First-principles data

| formula | space group | system | lab value | functional | result |
|---|---|---|---|---|---|
| TaAu2 | I4/mmm | compare: mixture | - | RPBE | volume calculated with the RPBE functional 18.18 Å³ per atom; ΔEf (RPBE) -0.072 eV per atom |
| La₅Si₄ | No. 191 | compare: mixture | La5Si4 (P41212): volume = 27.78 Å³/atom (diffraction) | RPBE | volume calculated with the RPBE functional 27.58 Å³ per atom; ΔEf (RPBE) -0.664 eV per atom; largest atomic magnetic moment calculated with the RPBE functional 0.00 μB |
| Li₂In | No. 191 | compare: structure | - | RPBE | volume calculated with the RPBE functional 19.53 Å³ per atom; ΔEf (RPBE) -0.253 eV per atom |